DFT results

r²SCAN+rVV10 run on InGaTeO6 (P42nm), (110) surface (remark: about 0.7 eV more on a face of like energy) finished: ionization potential (semilocal DFT) = 8.10 eV, E_vac − E_CBM (semilocal DFT) = 6.54 eV
DFT (r2SCAN) run on rhombohedral Ag2MgS6Se2Sn3 (R-3m), neutral silver vacancy, Ag-rich finished: formation energy E_f = 1.41 eV
DFT (r2SCAN) run on orthorhombic AgGeInS4 (Pna2_1) finished: density = 4.16 g/cm³, energy above the lowest-energy combination of other phases = 18 meV per atom, E_coh per atom = 3.48 eV per atom
DFT (r2SCAN) run on layered perovskite IrO4Sr2 finished: atomic volume = 13.9 Å³ per atom [measured: volume = 13.89 Å³/atom (diffraction)]
DFT (r2SCAN) run on monoclinic AsBePSi (11-1) (Cc) finished: surface energy per unit area = 1.16 J/m2
DFT (r2SCAN) run on tetragonal Cu4NaO5 (I4/m), no spin finished: atomic volume = 10.2 Å³ per atom
DFT (r2SCAN) run on tetragonal Al3As12Ga8Zn (P-42m) finished: E_f = -0.46 eV per atom
r²SCAN+rVV10 run on trigonal Ga2S3 (P-3c1) finished: computed smallest valence-to-conduction band separation at the same k-point = 2.83 eV [measured: Ga2S3 (Cc): band gap = 3.4 eV]
r²SCAN+rVV10 run on rhombohedral P2Se6Sn2 (R-3) finished: net spin moment = 0.00 Bohr magnetons per atom
DFT (r2SCAN) run on orthorhombic N3OZr4 (201) (Cmmm) finished: surface energy per unit area = 1.53 J/m2
DFT (r2SCAN) run on Zr2NbVSi2 (P-4m2) (remark: the magnetic order is undecided) finished: net spin moment = 0.00 Bohr magnetons per atom
DFT (r2SCAN) run on cubic Pd3S4Y (Pm-3n) finished: atomic volume = 18.6 Å³ per atom
r²SCAN+rVV10 run on orthorhombic CoRb5Se4 (110) (Cmc2_1) finished: surface energy per unit area = 0.22 J/m2
DFT (r2SCAN) run on Sr7Ag2O12 (R32) finished: shear modulus of elasticity = 49 GPa, elastic modulus = 124 GPa
DFT (r2SCAN) run on Ir2InB (P-62m) finished: atomic volume = 15.0 Å³ per atom
hybrid DFT (HSE06) run on orthorhombic AgAsCs2Te4 (Fddd) finished: computed smallest valence-to-conduction band separation at the same k-point = 0.38 eV, computed Eg (with SOC) = 0.31 eV